DFT results

According to r²SCAN, Ag1 Cu2 In1 S4 in #121 has a room-temperature resistivity of 39.0 uOhm cm.
At the PBEsol level, Zr2Zn2Al3In in Fmmm shows a DOS within ~0.4 eV of EF of 0.261 states/eV per atom, a shear modulus (VRH average) of 77.17 GPa, a VRH-averaged elastic modulus E of 187.2 GPa, a maximum zone-centre phonon frequency ω_max of the modelled cell of 335.9 1/cm, a formation energy referenced to the P4/mmm phases of ZrZnAl2 and ZrZnIn2 of 21.83 meV atom⁻¹ and a Poisson's ratio (Voigt–Reuss–Hill average) of 0.213.
According to LDA, Ga2 In1 Mg2 Ru1 in #12 (remark: doubtful: it includes the strain energy of another functional's geometry) has a formation energy referenced to the R-3m phases of Mg2RuGa3 and Mg2RuIn3 of 15.51 meV atom⁻¹.
At the WC level, D03 Fe3Ge (+2.4% uniaxial deformation along [111], cell otherwise fixed) shows a magnetic moment of 1.58 μ_B/atom. Experiment gives unstrained Fe3Ge (Fm-3m) a saturation moment per atom of 1.323 μB (saturation magnetisation).
According to HSE06, O8 Ti1 Zn6 in #225 (-1.5% [111] uniaxial strain) has a computed band-gap energy of 3.33 eV.
According to PBEsol, C1 Ga2 S1 in #115 (remark: doubtful: two programs disagree under PBEsol) has a Poisson's ratio (Voigt–Reuss–Hill average) of 0.255.
At the HSE06 level, Cl6 K1 Mg1 Rh1 in #149 shows a computed band-gap energy of 3.58 eV.
According to r²SCAN, Ga2AlBN4 in R3m has an effective mass of electrons of 0.27 m_0.